Calculated properties

MoSi₂C₃ in Imm2, -0.75% uniaxial deformation along [100] by MACE-MPA-0 (machine-learned potential) → cell volume per atom 11.4 Å3/atom
Lu₂GaAlO₆ in R3, at the lattice parameters of In₂GaAlO₆ by DFT-PBE → theoretical minimum vertical band gap 4.157 eV
IrCuAl₂ in Cmme, biaxially strained by +2.4% in the (010) plane by DFT-PBEsol → mean density of states in a window of roughly ±0.2 eV centred on E_F 0.095 states/eV per atom, E_strain 17.09 meV per atom, mean biaxial stress (tension positive) 8.272 GPa
SrGeCO in P3m1 by PBE+D3(BJ) → ΔE_f -0.78 eV per atom
alpha-PbO2-type GeO2 in Pbcn by SevenNet-0 (machine-learned potential) → ΔE_f -1.62 eV per atom; vs measured: GeO2 (phase not stated): formation enthalpy -580 kJ/mol (298 K)
AuInClBr in Amm2, at the lattice parameters of AgInClBr by TPSS → mean magnitude of the group velocity on the Fermi surface 4.588 10⁵ m/s
Ni₇AuIn₄ in P6̄m2, at 8 GPa by PW91 → mean density of states in a window of roughly ±0.4 eV centred on E_F 0.622 states/eV per atom
Li2AgSb in Cmcm, +2.4% biaxial strain in the (001) plane, other dimensions held by HSE06@PBE → theoretical minimum vertical band gap 0.688 eV
Co in Fm-3m by DFT (LDA) → cell volume per atom 10.0 Å3/atom; vs measured: volume 11.13 Å³/atom (291 K, diffraction)
WVSe2Te2 in P-6m2, spins alternating (0001) planes by rev-vdW-DF2 → maximum spin magnetic moment on a single atom 0.748 Bohr magnetons, total energy referenced to the ferromagnetically initialised calculation -0.19 meV per V atom
Ta4CN3 in Pm-3m by DFT-PBEsol → ΔE_f -0.97 eV per atom
AuCu3-type YIn₃ in Pm3̄m by DFT-PBEsol (remark: without LO-TO splitting) → highest-frequency Γ mode without LO–TO splitting 168 cm⁻¹
TiVO4 in I-4m2, +3.6% biaxial strain in the (001) plane by PET-OMat-S (machine-learned potential) → E_strain 21.23 meV per atom, mean biaxial stress (tension positive) 7.523 GPa
Au₂Cl₃ in R3̄c by DFT-PBEsol → mean density of states in a window of roughly ±0.2 eV centred on E_F 0.856 states/eV per atom
TiHfC₂ in P4/mmm by MACE-MPA-0 (machine-learned potential) → G_VRH 191.0 GPa, Young's modulus (Voigt–Reuss–Hill average) 454.7 GPa, stiffness matrix element C11 498.3 GPa, stiffness matrix element C12 147.0 GPa, stiffness matrix element C13 94.38 GPa, stiffness matrix element C33 535.6 GPa
Ge₂OF₅ in C2/m by LAK → theoretical minimum vertical band gap 4.617 eV
ZrSnHf₂Si₄O₁₆ in Immm, biaxially strained by -2.4% in the (001) plane by HSE06@PBE → theoretical energy band gap 4.21 eV
CdSeMoO6, sheet, +1.5% biaxial strain in its plane by DFT-PBEsol (remark: doubtful) → electron effective mass 2.88 mₑ
wurtzite GaN in P63mc by GFN1-xTB (tight binding) → G_VRH 52.92 GPa, Young's modulus (Voigt–Reuss–Hill average) 134.5 GPa, stiffness matrix element C11 175.8 GPa, stiffness matrix element C12 64.59 GPa, stiffness matrix element C13 49.47 GPa, stiffness matrix element C33 201.1 GPa; vs measured: shear modulus 118 GPa, Young's modulus 287 GPa (wurtzite), C11 390 GPa (single crystal, 300 K), C12 145 GPa (single crystal, 300 K), C13 106 GPa (single crystal, 300 K), C33 398 GPa (wurtzite, single crystal, bulk)
LiBiHf₂O₆ in C2/m, (001)-plane biaxial strain: +1.6%, cell clamped out of plane by MACE-MPA-0+D3(BJ) (machine-learned potential) → E_strain 3.768 meV per atom, mean biaxial stress (tension positive) 2.379 GPa
GeSi₃O₈ in C2, biaxially strained by -1.5% in the (001) plane by DFT-PBE → cell length a 7.098 Å, b-axis lattice constant 7.095 Å, c 7.105 Å, mass density 2.644 g/cm^3, avg. NN distance r_NN 1.639 Å, shortest bond length from Ge to its first coordination sphere 1.753 Å
ZnHgSTe in R3m by DFT-HSE06 → theoretical energy band gap 0.52 eV
titanium orthosilicate in Cmmm by DFT-PBE → directionally averaged hole effective mass (harmonic mean) 1.859 mₑ
AlB3P4 in Imm2 by revPBE+D3(BJ) → theoretical energy band gap 0.00 eV
Ta₂Nb₄C₃ in P3̄m1, +0.75% uniaxial deformation along [11̄00] by rev-vdW-DF2 → E_strain 0.798 meV per atom, uniaxial stress σ (positive in tension) 2.232 GPa
Cr4ZnGeC2 in P-6m2 by SevenNet-l3i5 (machine-learned potential) → G_VRH 50.25 GPa, Young's modulus (Voigt–Reuss–Hill average) 135.6 GPa, stiffness matrix element C11 222.7 GPa, stiffness matrix element C12 107.2 GPa, stiffness matrix element C13 110.2 GPa, stiffness matrix element C33 253.2 GPa
Ge₃Si₇ in Imm2, biaxially strained by -1.6% in the (001) plane by Tersoff (force field) → cell volume per atom 20.4 Å3/atom
BaSrBi₄O₁₂ in P2/m, at the lattice parameters of BaSrSb₄O₁₂ by DFT-PBEsol → theoretical energy band gap 2.01 eV
Mn₂SeTe in Cm, biaxially strained by +2% in the (010) plane by DFT-PBEsol → magnetic moment per atom 0.00 μB/atom
SnSi₂Ge₃ in I4̄m2 by MACE-MPA-0 (machine-learned potential) → lowest zone-center optical phonon frequency (negative if imaginary) 68.21 cm⁻¹
HfTi3N4 in P4/mmm by DFT-PBEsol → mean density of states in a window of roughly ±0.2 eV centred on E_F 0.399 states/eV per atom
MnFe₃Ni₁₂ in P4/mmm by MEAM (force field) → stiffness matrix element C44 105.0 GPa, ν (Hill average) 0.292, polycrystalline P-wave velocity 5.925 km/s, S-wave velocity of the polycrystalline material 3.209 km/s, Debye temperature Θ_D from the average sound velocity 475.9 K